rutile HfO2 (P4_2/mnm, #136) was studied in MACE-MPA-0 (machine-learned potential), where its volume equals 13 Å^3/atom. Experiment gives HfO2 (P21/c) a volume of 11.53 Å³/atom (diffraction).
ordered ZnS0.75Se0.25 (P3m1, #156) (P = 3 GPa) was studied in Stillinger-Weber (force field), where its volume equals 20 Å^3/atom.
Within PBEsol, HfZrS4 (P-4m2) is found to have a volume of 20 Å^3/atom.
Within LDA, IrMoO5 (Amm2, #38) (ε_biax = +1.2% in the (001) plane) is found to have a volume of 13 Å^3/atom.
ordered MgS0.5Se0.5 (P-4m2, #115) (uniaxial strain ε = +0.5% along [110]) was studied in vdW-DF2, where its volume equals 26 Å^3/atom.
alpha-Cl2Mg (R-3m, #166) was studied in revPBE+D3, where its volume equals 23 Å^3/atom. When it is measured, the volume is 21.88 Å³/atom (diffraction).
Within PBEsol, ordered In0.25Ga0.25Al0.5Sb (P3m1, #156) is found to have a volume of 30 Å^3/atom.
Within PET-OMAD-S (machine-learned potential), AsCu3 (P6_3/mmc, #194) is found to have a volume of 14 Å^3/atom. Experiment gives AsCu3 (P-3c1) a volume of 13.48 Å³/atom (diffraction).